Simulation summary

When AcFeO₃ in Pnma, #62 is calculated with PBE+U, the volume is 13.0 Å3/atom.
We ran r2SCAN on LaMnGeO in P4/nmm, #129 and found that its volume is 19.2 Å3/atom.
When Cu₂CdHfTe₄ in I-42m, #121 is calculated with HSEsol, the volume is 29.4 Å3/atom.
When NaBF₄ (sodium tetrafluoroborate) in F-43m, #216 is calculated with PBE, the volume is 15.2 Å3/atom. In experiments on NaBF4 (Cmcm), the volume is 12.11 Å³/atom (diffraction).